Calculated properties

HfN2Zn (P3m1) by HSE06 hybrid DFT -> calculated minimum direct band gap 3.69 eV, calculated SOC-corrected band gap 3.31 eV, ρ 9.32 g/cm³, signed distance to the hull of all other phases (positive above) -45 meV/atom
molybdic anhydride (MoO3) (Pm) by HSE06 hybrid DFT -> calculated minimum direct band gap 2.47 eV [expt.: MoO3 (orthorhombic alpha-MoO3, Pnma): smallest direct gap = 3.2 eV (nanostructure, diffuse reflectance spectroscopy)]
LiRbSe (P4/nmm) by HSEsol -> calculated minimum direct band gap 3.39 eV, ρ 3.70 g/cm³, signed distance to the hull of all other phases (positive above) -42 meV/atom
Br5In4Na (Amm2) by HSE06 hybrid DFT -> calculated minimum direct band gap 1.97 eV
AlC2LiN4 (C2/m) by HSE06 hybrid DFT -> calculated minimum direct band gap 5.13 eV, ρ 2.41 g/cm³, signed distance to the hull of all other phases (positive above) 85 meV/atom
AuPS4 (P42/mcm) by HSE06 hybrid DFT -> calculated minimum direct band gap 2.46 eV
ordered Mg0.5Zn0.5F2 (I-4m2) by GGA-PBE -> calculated minimum direct band gap 5.52 eV
vanadium(IV) oxide (VO2) (P21/c) by r2SCAN meta-GGA -> calculated minimum direct band gap 0.15 eV
Cs5F5O2 (Cmmm) by HSE06+D3 -> calculated minimum direct band gap 3.79 eV, ρ 4.22 g/cm³, signed distance to the hull of all other phases (positive above) 68 meV/atom
thallic fluoride (TlF3) (Pnma) by HSE06 hybrid DFT -> calculated minimum direct band gap 3.33 eV
CdF6MoNa (P-31c) by r²SCAN+U -> calculated minimum direct band gap 3.21 eV
Rb3VF6 (R-3m) by r²SCAN+U -> calculated minimum direct band gap 1.92 eV